Calculated properties

Q: What does SevenNet-l3i5 (machine-learned potential) give for Ni₃Co₄Mn in P4̄m2, no. 115 (under uniaxial strain of +1% in the [001] direction)?
A: The mean atomic volume is 11.1 Å^3/atom.

Task: estimate the AM05 result for hexagonal indium nitride.
Answer: mean atomic volume 15.5 Å^3/atom
When it is measured, the volume is 15.39 Å³/atom (diffraction).

Q: What does PBEsol give for ZrHf₂O₆ in P3̄m1, no. 164 (at 10 GPa)?
A: The mean atomic volume is 10.4 Å^3/atom.

Q: What does PBEsol give for Ni₂PdPtGe₄ in Pm, no. 6 ((001) plane strained biaxially by +1.2%)?
A: The mean atomic volume is 14.7 Å^3/atom.